DFT results

Q: What does optB88-vdW give for ordered In0.5GaAl0.5O3 (space group Cm)?
A: The computed band gap is 1.96 eV.

Task: estimate the PBEsol result for ordered Mg0.25Cd0.5Zn0.25S (space group P3m1).
Answer: hole effective mass (harmonic mean over directions) 0.448 m_0, shear modulus (VRH average) 19.35 GPa, polycrystalline Young's modulus (Hill) 52.70 GPa, elastic tensor component C11 88.90 GPa and elastic tensor component C12 51.26 GPa

Q: What does PBEsol give for titanium orthosilicate (TiSiO4) (space group C2) ((001) plane strained biaxially by +1.5%, remaining dimensions unchanged)?
A: The average in-plane stress (tensile positive) is 3.681 GPa.

Task: estimate the r²SCAN+D3(BJ) result for ordered Sc0.5Ga0.5N (space group C2).
Answer: computed minimum direct band gap 2.214 eV

Q: What does PBE give for ordered In0.1Ga0.1Al0.8P (space group Cm)?
A: The formation energy per atom is -0.56 eV atom⁻¹.

Task: estimate the PBEsol result for CrHI (space group P6_3/mmc) (at the lattice parameters of VHI).
Answer: density of states within about 0.2 eV of the Fermi energy 0.244 states/eV per atom, degree of spin polarisation around E_F 100 % and max. atomic spin moment m_s 3.780 μ_B

Task: estimate the WC result for ordered GaAs0.5Sb0.5 (space group P3m1) (at the lattice parameters of Al2AsSb).
Answer: lowest zone-center optical phonon frequency (negative if imaginary) 44.19 1/cm

Q: What does PBEsol give for K2NbO6Sb (space group Pm) (remark: doubtful: it relaxed to a cell whose proportions differ from the given one's by over 8%)?
A: The bulk elastic modulus is 153 GPa.

Q: What does GFN1-xTB (tight binding) give for AlGaInP3 (space group P3m1) (remark: without LO-TO splitting)?
A: The highest optical phonon frequency at Γ is 388 1/cm.

Q: What does HSE06 give for GeO8SiTaY (space group I-4m2)?
A: The computed minimum direct band gap is 5.249 eV.

When Zn3P2 (P42/nmc) is measured, the formation enthalpy is -160 kJ/mol, or -0.33 eV/atom (298 K, thermochemical tables).
Q: What does r²SCAN give for zinc phosphide (Zn3P2) (space group Ia-3)?
A: The formation energy per atom is -0.25 eV atom⁻¹.

Task: estimate the PBE0 result for YScAlN3 (space group Amm2) (at 4 GPa).
Answer: computed minimum direct band gap 2.266 eV